| compound | symmetry | theory | V/N [Å³ per atom] | experimental value |
|---|---|---|---|---|
| F3 In1 | R-3c | r²SCAN | 14.8 | volume = 15.19 Å³/atom (diffraction) |
| Au3 Ge2 Sc3 Sn1 | P3m1 | SCAN | 20.5 | - |
| S6 Tb3 Zr1 | Pnnm | r2SCAN+rVV10 | 20.9 | - |
| CdI2-type SiS$_2$ | - | r2SCAN+D4 | 18.3 | SiS2 (I-42d): volume = 21.34 Å³/atom (diffraction) |
| Cu1 Ga1 Se4 Zn2 | I-4 | r²SCAN | 22.2 | - |
| Cu1 Nb3 O8 | P-1 | r²SCAN | 13.8 | Cu1 Nb3 O8 (P21/c): volume = 11.67 Å³/atom (diffraction) |
| La2 Mg1 S6 Zr1 | P2$_1$/c | r2SCAN+rVV10 | 22.6 | - |
| Al1 C1 O1 Sc1 | P6$_3$mc | r2SCAN+rVV10 | 11.5 | Al1 C1 O1 Sc1 (R-3m): volume = 11.55 Å³/atom (293 K, diffraction) |
| monoclinic CoGe | C2/m | PBEsol | 12.8 | - |
| Ba2 Cu1 F6 | Cmce | r2SCAN+U+rVV10 | 14.8 | volume = 15.09 Å³/atom (diffraction) |
| Nb1 O4 V1 | I4$_1$md | r²SCAN | 11.0 | - |
| Na1 O4 Re1 | P-1 | r2SCANh | 17.6 | - |
| Pt2 Sc2 Sn1 Te1 | I-42d | r²SCAN | 21.6 | - |
| Ca1 Nb2 O6 | P-3 | PBE0 | 13.3 | Ca1 Nb2 O6 (Pbcn): volume = 12.41 Å³/atom (diffraction) |
| Cu3 O19 Ta7 | P6$_3$/m | r²SCAN | 11.7 | - |
| Si1 Tc2 V1 | P4/mmm | PBEsol | 13.0 | - |
| As1 Cd3 In1 S3 | P3m1 | r2SCAN+rVV10 | 25.9 | - |
| Nb2O5 | C2/m | HSE06 | 17.8 | Nb2O5 (C2/c): volume = 11.91 Å³/atom (diffraction) |
| As4 Ba2 Ga1 Mn3 | C222 | r²SCAN | 23.5 | - |
| Cs3 I1 S2 Se2 Si1 Sr1 | P2$_1$/c | r²SCAN | 36.9 | - |
| Co2Ni | Pnma | r²SCAN | 10.7 | - |
| Cu1 Na4 O3 | Immm | r2SCAN+U | 15.8 | - |
| Al5 Ga1 Sc2 | I4/mmm | r²SCAN | 16.9 | - |
| Sb3 Sn4 | R-3m | rev-vdW-DF2 | 29.8 | - |